First-principles data

## tetragonal AlPt<sub>2</sub>Li (I4/mmm, no. 139)
r2SCAN meta-GGA results
cell volume per atom: 13.3 A^3/atom

## cubic aluminium nitride (AlN) (Pm-3n, no. 223)
r2SCAN meta-GGA results
cell volume per atom: 12.6 A^3/atom
experimental value: AlN (P63mc): volume = 10.43 Å³/atom (diffraction)

## orthorhombic InCr<sub>2</sub>As<sub>3</sub> (Immm, no. 71)
r2SCAN+rVV10 results
cell volume per atom: 18.9 A^3/atom

## orthorhombic Ti<sub>2</sub>LaSrO<sub>5</sub>F (Pmc2<sub>1</sub>, no. 26)
r2SCAN meta-GGA results
cell volume per atom: 12.6 A^3/atom

## LaYRhAl4Si2 (P4/nmm)
r2SCAN meta-GGA results
cell volume per atom: 19.5 A^3/atom

## La2FeS4 (Pnma)
r2SCAN+rVV10 results
cell volume per atom: 24.1 A^3/atom

## hexagonal GaCr<sub>2</sub>NbC<sub>2</sub> (P6<sub>3</sub>/mmc, no. 194)
r2SCAN meta-GGA results
cell volume per atom: 11.8 A^3/atom

## monoclinic Pt<sub>2</sub>NiScLa<sub>2</sub>C<sub>4</sub> (Pm, no. 6)
r2SCAN meta-GGA results
cell volume per atom: 16.3 A^3/atom

## tetragonal CuFe<sub>2</sub>Ge (P4/mmm, no. 123)
r2SCAN meta-GGA results
cell volume per atom: 12.3 A^3/atom

## trigonal InCuXeBr<sub>4</sub> (P3, no. 143)
r2SCAN+rVV10 results
cell volume per atom: 31.1 A^3/atom

## trigonal AlNiGe<sub>2</sub> (P-3m1, no. 164)
r2SCAN meta-GGA results
cell volume per atom: 17.5 A^3/atom

## MgCrF5 (C2/c)
r2SCAN+U results
cell volume per atom: 11.9 A^3/atom